First-principles data

Measurements on unstrained Cu2ZnGeSe4 (I-4) find a band gap of 1.38 eV (powder, diffuse reflectance). When stannite Cu2ZnGeSe4 (space group I-42m, No. 121) (-3.6% uniaxial strain along [100]) is calculated with HSE06, the calculated E_g (direct) is 0.842 eV, the total energy per atom referenced to zero strain is 4.410 meV/atom and the σ (uniaxial, tension positive) is -1.702 GPa.
We ran HSE06 on NbW2C2N (space group Amm2, No. 38) and found that its density of states within about 0.2 eV of the Fermi energy is 0.066 states/eV per atom.
When LiMg2NTe (space group P4/mmm) is calculated with PBEsol, the stiffness matrix element C13 is 40.57 GPa, the stiffness matrix element C33 is 100.9 GPa, the stiffness matrix element C44 is 60.62 GPa, the polycrystalline Poisson's ratio ν (Hill average) is 0.190, the longitudinal sound velocity v_l (polycrystalline) is 5.938 km/s and the polycrystalline transverse sound velocity is 3.673 km/s.
We ran SevenNet-l3i5 (machine-learned potential) on Ga2In2As2PSb (space group P2, No. 3) and found that its minimum optical phonon frequency ω_min at the Γ point (imaginary modes negative) is 55.73 cm^-1.
We ran HSEsol on Sn7C (space group P-43m) (+1.5% shear strain between [001] and [110]) and found that its calculated energy gap is 0.00 eV.
Experimentally, unstrained Sr2SnO4 (Cmce) has an optical gap of 4.6 eV (roughly, at an unstated temperature, by optical absorption). We ran DD-RSH-CAM on Sr2SnO4 (space group Cmce) (-3% biaxial strain in the (100) plane) and found that its calculated energy gap is 6.62 eV.
We ran r2SCAN on Ca4ZnCuO6 (space group C2/m, No. 12) and found that its total magnetic moment per atom is 0.08 μB/atom.
We ran PBEsol on Nb3Au2 (space group I4/mmm) (+1.2% biaxial strain in the (001) plane) and found that its minimum optical phonon frequency ω_min at the Γ point (imaginary modes negative) is 96.54 cm^-1.